Calculated properties

formula  symmetry  system  method  remark  result  observed
h-TiAl$_2$  -  -  DFT (PBEsol)  -  average volume per atom 15.6 Å³ per atom  volume = 16.09 Å³/atom (diffraction)
Au$_2$Al$_2$SSe$_3$  C2, No. 5  -  DFT (PBEsol)  -  G$_{VRH}$ 13.71 GPa; VRH Young's modulus 36.90 GPa; frequency of the highest optical mode at Γ in the computed cell 379.1 1/cm; ν$_{VRH}$ 0.346; longitudinal sound speed in the polycrystalline material 2.961 km/s; speed of sound (shear waves, polycrystal) 1.437 km/s  -
Nb$_5$Cr intermetallic  Cmmm, No. 65  -  HSE12+SOC  -  mean density of states in a window of roughly ±0.2 eV centred on E$_F$ 0.865 states/eV per atom  -
Ga2Al2Te5Se  Cm  -  r²SCAN+D4  doubtful: it includes the strain energy of another functional's geometry  mixing energy relative to GaAlSe$_3$ and GaAlTe$_3$ in the Cmc21 structure 13.25 meV/atom  -
RbMgSbI$_6$  P312, No. 149  -  vdW-DF-C09  doubtful: it relaxed to a cell whose proportions differ from the given one's by over 8%; without LO-TO splitting  maximum zone-center phonon frequency (no LO-TO splitting) 232 1/cm  -
TaNb$_3$Mo$_3$Pt intermetallic  Pmmm, No. 47  -  r2SCAN meta-GGA  -  mean density of states in a window of roughly ±0.4 eV centred on E$_F$ 0.675 states/eV per atom; frequency of the highest optical mode at Γ in the computed cell 252.8 1/cm; mixing energy relative to Nb$_4$Mo$_3$Pt and Ta$_4$Mo$_3$Pt in the Pmmm structure -1.548 meV/atom  -
trigonal K2AgIrCl6  P-3m1  under uniaxial strain of -0.5% in the [1-100] direction  r2SCAN meta-GGA  -  wavenumber of the lowest-lying optical phonon at the Brillouin zone centre (negative if imaginary) -27.47 1/cm  -
TeSO$_6$  R-3, No. 148  -  DFT (PBEsol)  -  hole conductivity effective mass (directional harmonic mean) 2.341 m_e; G$_{VRH}$ 139.3 GPa; VRH Young's modulus 311.8 GPa; stiffness matrix element C11 280.3 GPa; stiffness matrix element C12 -9.85 GPa  -
RbBaSrO$_6$I  R3, No. 146  -  DD-r²SCANH  -  calculated E$_{gap}$ 5.79 eV  -
AgMgSbO4  I-4  -  DFT (PBEsol)  doubtful  hole conductivity effective mass (directional harmonic mean) 4.402 m_e  -
PdCd2  P-3m1  -  DFT (PBEsol)  -  Debye temperature Θ$_D$ from the average sound velocity 177.1 K  -
MgZn$_3$S$_2$Te$_2$  C2, No. 5  -  DFT (PBEsol)  without LO-TO splitting  maximum zone-center phonon frequency (no LO-TO splitting) 349 1/cm  -